Computed values

Within DFT (r2SCAN), Ge6SeTe5 [No. 8] (biaxial ε_∥ = -2%, (001) plane) is found to have an a-axis length of 7.584 Å, a b of 4.068 Å, a unit cell dimension c of 20.82 Å, a ρ_calc of 5.970 g/cc, an average distance from each atom to its closest neighbor of 2.749 Å and a shortest center-to-vertex distance in the Ge coordination polyhedron of 2.634 Å. Within DFT-PBEsol, the sodium tin lead iodide Na2SnPbI6 [No. 123] (pressurized to 3 GPa) is found to have an a-axis length of 8.322 Å, a unit cell dimension c of 5.926 Å, a ρ_calc of 4.585 g/cc, an average distance from each atom to its closest neighbor of 3.176 Å, a shortest center-to-vertex distance in the Sn coordination polyhedron of 2.910 Å and a d_max from Sn to its first coordination shell of 2.963 Å. the indium gallium aluminum phosphide InGaAl2P4 [No. 6] (Pm ordering, 46% unlike pairs) was studied in DFT-PBEsol, where its a-axis length equals 6.445 Å, its b equals 3.917 Å, its unit cell dimension c equals 6.813 Å, its ρ_calc equals 3.499 g/cc and its average distance from each atom to its closest neighbor equals 2.378 Å. the molybdenum nitride MoN [No. 194] (biaxial ε_∥ = -2%, (0001) plane) was studied in DFT-PBEsol, where its a-axis length equals 2.773 Å, its unit cell dimension c equals 11.42 Å, its ρ_calc equals 9.608 g/cc, its average distance from each atom to its closest neighbor equals 2.129 Å, its shortest center-to-vertex distance in the Mo coordination polyhedron equals 2.114 Å and its d_max from Mo to its first coordination shell equals 2.176 Å. Experiment gives unstrained MoN (hexagonal) a density of 9.18 g/cm³ (theoretical density). Within DFT-PBEsol, β-Sn (biaxial ε_∥ = -2%, (001) plane) is found to have an a-axis length of 5.712 Å, a unit cell dimension c of 3.199 Å, a ρ_calc of 7.554 g/cc, an average distance from each atom to its closest neighbor of 2.966 Å, a shortest center-to-vertex distance in the Sn coordination polyhedron of 2.966 Å and a d_max from Sn to its first coordination shell of 3.199 Å. Measurements on unstrained Sn (body-centred tetragonal, I41/amd) find a density of 7.28 g/cm³. Measurements on unstrained Sn (β, I41/amd) find a = 5.831, c = 3.182 Å. Within DFT (LDA), the cobalt iron silicide Co2FeSi [No. 225] is found to have an a-axis length of 5.489 Å, a ρ_calc of 8.104 g/cc and an average distance from each atom to its closest neighbor of 2.377 Å. In experiments on Co2FeSi (Fm-3m), a = 5.64 Å (L2_1 Heusler, powder X-ray diffraction). Li2InSn [Fm-3m] (at 4 GPa) was studied in DFT-PBEsol, where its a-axis length equals 6.542 Å, its ρ_calc equals 5.869 g/cc, its average distance from each atom to its closest neighbor equals 2.833 Å, its shortest center-to-vertex distance in the Li coordination polyhedron equals 2.833 Å, its d_max from Li to its first coordination shell equals 2.833 Å and its relative volume change equals -8.078 %. Within DFT-PBE, the indium gallium phosphide InGaP2 [No. 156] (pressurized to 6 GPa) is found to have an a-axis length of 3.933 Å, a unit cell dimension c of 6.528 Å, a ρ_calc of 4.681 g/cc, an average distance from each atom to its closest neighbor of 2.377 Å and an average distance from the P site to its 4 nearest neighbors of 2.424 Å. Within DFT-PBEsol, the Zr-Ag compound ZrAg2 [No. 139] is found to have an a-axis length of 3.512 Å, a unit cell dimension c of 8.907 Å, a ρ_calc of 9.281 g/cc and an average distance from each atom to its closest neighbor of 2.868 Å. Within DFT-PBE, the hafnium zirconium carbide HfZr3C4 [No. 12] (biaxial ε_∥ = -1.5%, (010) plane) is found to have an a-axis length of 10.84 Å, a b of 3.347 Å, a unit cell dimension c of 5.663 Å, a ρ_calc of 8.207 g/cc, an average distance from each atom to its closest neighbor of 2.308 Å and a shortest center-to-vertex distance in the Zr coordination polyhedron of 2.312 Å. LiBiSn2O6 [R3] (at 6 GPa) was studied in DFT-PBEsol, where its a-axis length equals 5.501 Å, its unit cell dimension c equals 13.77 Å, its ρ_calc equals 7.585 g/cc, its average distance from each atom to its closest neighbor equals 2.074 Å, its shortest center-to-vertex distance in the O coordination polyhedron equals 2.015 Å and its d_max from O to its first coordination shell equals 2.404 Å. the lanthanum cobalt tin oxide La2CoSnO6 [No. 225] (pressurized to 10 GPa) was studied in DFT-PBE, where its a-axis length equals 7.836 Å, its ρ_calc equals 7.612 g/cc, its average distance from each atom to its closest neighbor equals 2.085 Å, its shortest center-to-vertex distance in the Co coordination polyhedron equals 1.899 Å, its d_max from Co to its first coordination shell equals 1.899 Å and its relative volume change equals -7.915 %. Within DFT-PBE, La2CrO6 [I-42m] (-1% biaxial strain in the (001) plane) is found to have an a-axis length of 4.256 Å, a unit cell dimension c of 15.77 Å, a ρ_calc of 4.950 g/cc, an average distance from each atom to its closest neighbor of 1.996 Å, a shortest center-to-vertex distance in the La coordination polyhedron of 2.425 Å and a d_max from La to its first coordination shell of 2.460 Å. the lithium bismuth zirconium selenide LiBiZr2Se6 [No. 25] (pressurized to 1 GPa) was studied in DFT-PBEsol, where its a-axis length equals 5.112 Å, its b equals 10.28 Å, its unit cell dimension c equals 5.282 Å, its ρ_calc equals 5.217 g/cc, its average distance from each atom to its closest neighbor equals 2.574 Å and its shortest center-to-vertex distance in the Bi coordination polyhedron equals 2.784 Å. Within DFT (r2SCAN), the yttrium lutetium nickel antimonide YLu3Ni4Sb4 [No. 215] is found to have an a-axis length of 6.252 Å, a ρ_calc of 9.077 g/cc, an average distance from each atom to its closest neighbor of 2.699 Å, a shortest center-to-vertex distance in the Lu coordination polyhedron of 2.699 Å and a d_max from Lu to its first coordination shell of 2.699 Å. GaAlN2 [P3m1] (-2.4% biaxial strain in the (0001) plane) was studied in DFT-PBE, where its a-axis length equals 3.096 Å, its unit cell dimension c equals 15.59 Å, its ρ_calc equals 4.800 g/cc, its average distance from each atom to its closest neighbor equals 1.903 Å, its shortest center-to-vertex distance in the Ga coordination polyhedron equals 1.921 Å and its d_max from Ga to its first coordination shell equals 1.976 Å.